HSE06 run on tetragonal AgInS2 finished: average volume per atom = 25 A^3/atom [experiment: volume = 24.16 Å³/atom (diffraction)]
PET-MAD-S 1.6 (machine-learned potential) run on La4PtSeS2 [Imma] finished: average volume per atom = 27 A^3/atom
r²SCAN+D3(BJ) run on YRh2Sn intermetallic [P6_3/mmc] finished: average volume per atom = 19 A^3/atom
r2SCAN run on SrPdNiAl5 intermetallic [Imm2] finished: average volume per atom = 18 A^3/atom
PBEsol run on IrAsTe [P2_13] finished: average volume per atom = 20 A^3/atom
PBEsol run on Sr2CaAg3 intermetallic [P-3m1] finished: average volume per atom = 27 A^3/atom
SevenNet-l3i5 (machine-learned potential) run on Ir2Cu2S5O [P1] finished: average volume per atom = 17 A^3/atom
PBEsol run on Li2BaSiSTe2Se [Cm] finished: average volume per atom = 26 A^3/atom
SevenNet-0+D3(BJ) (machine-learned potential) run on CuBO2 [I-42d] finished: average volume per atom = 8 A^3/atom
r²SCAN+rVV10 run on lanthanum yttrium tin oxide (La2Y4Sn3O2) [I4/mmm] finished: average volume per atom = 26 A^3/atom
PET-OMat-S (machine-learned potential) run on scandium platinum silicide (ScPt5Si) [P4/mmm] finished: average volume per atom = 16 A^3/atom
PBEsol run on BaPdSn intermetallic [P2_13] finished: average volume per atom = 30 A^3/atom
PBEsol run on magnesium silver tin selenide (MgAg2SnSe4) [I-42m] finished: average volume per atom = 27 A^3/atom
HSE06+D3(BJ) run on Ta4Se3S5 [Cm] finished: average volume per atom = 19 A^3/atom
PET-OMat-S (machine-learned potential) run on Pd2PtCu2 intermetallic [Pm] finished: average volume per atom = 14 A^3/atom
PBEsol run on copper gold indium antimonide (Cu3AuInSb) [R3m] finished: average volume per atom = 16 A^3/atom
EAM (force field) run on TiAuAl [F-43m] finished: average volume per atom = 21 A^3/atom
PBEsol run on YbGa2Al2 intermetallic [I4/mmm] finished: average volume per atom = 19 A^3/atom
PBEsol run on TaW5Pt2 [P-4m2] finished: average volume per atom = 16 A^3/atom
SevenNet-l3i5 (machine-learned potential) run on ordered Ge0.5Si0.5O2 [P-42_1m] finished: average volume per atom = 9 A^3/atom
MACE-MPA-0 (machine-learned potential) run on MgLa2FeSe5S [P1] finished: average volume per atom = 24 A^3/atom
r2SCAN run on BaMg5Au2 [Immm] finished: average volume per atom = 25 A^3/atom
r²SCAN+D3(BJ) run on Hf3Zr2S9Te [Cm] finished: average volume per atom = 24 A^3/atom
PET-OMat-S (machine-learned potential) run on cesium tungsten bromide (Cs2WBr6) [Fm-3m] finished: average volume per atom = 38 A^3/atom [experiment: volume = 34.34 Å³/atom (diffraction)]